First-principles data

compound & space group & case & functional & remark & result & observed \\
\hline
Sc3GaN4 & P-6m2 & - & r2SCAN meta-GGA & - & lowest q = 0 optical phonon frequency ν_opt (minus sign if imaginary) 146.4 cm^-1 & - \\
TiRuSi & Pnma & - & r2SCAN meta-GGA & - & volume 14.4 A^3/atom & TiRuSi (Ima2): volume = 14.16 Å³/atom (diffraction) \\
delafossite CuGaO2 & R-3m & +1.12% shear strain between [1-100] and [0001] & PBEsol+D3 & doubtful & hole effective mass mh* harmonically averaged over directions 0.983 m₀ & - \\
LaPtGaN & P4/nmm & +2.4% [100] uniaxial strain & r2SCAN meta-GGA & - & volume 17.8 A^3/atom & - \\
Lu3ZnN & P4/mmm & - & SCAN+rVV10 & doubtful: the cell isn't fully relaxed & volume 18.5 A^3/atom & - \\
Au2SiSe3 & Cmc21 & - & HSE06 hybrid DFT & doubtful: it relaxed to a cell whose proportions differ from the given one's by over 8% & formation enthalpy -0.29 eV/atom & - \\
Ni4AgSn2Sb & I4/mmm & - & r2SCAN+rVV10 & - & density of states within about 0.2 eV of the Fermi energy 0.630 states/eV per atom & - \\
Sr8TiRuO12 & R-3 & - & MACE-MPA-0 (machine-learned potential) & - & lowest q = 0 optical phonon frequency ν_opt (minus sign if imaginary) 72.88 cm^-1 & - \\
C6Cl4O2 & P21/c & (001) in-plane biaxial strain of +1.5% & DFT-LDA & - & calculated energy gap 1.49 eV & - \\
Cs2LiGaF6 & Fm-3m & - & DFT (PBEsol) & - & mass per unit volume 4.957 g/cm3; ⟨dNN⟩ 2.185 angstrom; unit-cell parameter a 8.489 angstrom; average nearest-neighbor distance at the 12-coordinate Cs site 3.007 angstrom & - \\
LiHg2InS4 & Pmn21 & - & HSE06 hybrid DFT & - & calculated lowest direct bandgap 1.878 eV & - \\
CoNi2Ga & P4/mmm & - & AM05 & - & density of states within about 0.2 eV of the Fermi energy 1.094 states/eV per atom; average band velocity magnitude at EF 2.083 10⁵ m/s; spin polarization near the Fermi level -67.80 %; largest single-site spin moment (m_max) 1.191 μ_B & - \\
Ta3W2CN4 & P3m1 & - & r2SCAN+SOC & - & volume 10.6 A^3/atom & - \\
Pb4SnSe2Te3 & I4mm & - & HSE06 hybrid DFT & - & volume 32.3 A^3/atom & - \\
FePt6Ni & P4/mmm & - & MACE-MPA-0 (machine-learned potential) & - & formation enthalpy -0.14 eV/atom & - \\
Mn2Ni3AlS8 & R-3m & - & HSE06 hybrid DFT & - & calculated energy gap 0.00 eV & - \\